{"compound": "KZnSb", "space_group": "P4/nmm, tetragonal", "method": "PBE", "atomic volume [Å³ per atom]": 29.8, "experiment": "KZnSb (P63/mmc): volume 31.24 Å³/atom (diffraction)"}
{"compound": "RbCaU2S4", "space_group": "R-3m", "method": "PBE", "atomic volume [Å³ per atom]": 24.6}
{"compound": "PbLa4I5", "space_group": "C2/m, monoclinic", "method": "r2SCAN", "atomic volume [Å³ per atom]": 41.3}
{"compound": "RbBF4", "space_group": "I-42m", "method": "r2SCAN+rVV10", "atomic volume [Å³ per atom]": 17.0, "experiment": "RbBF4 (Pnma): volume 15.61 Å³/atom (diffraction)"}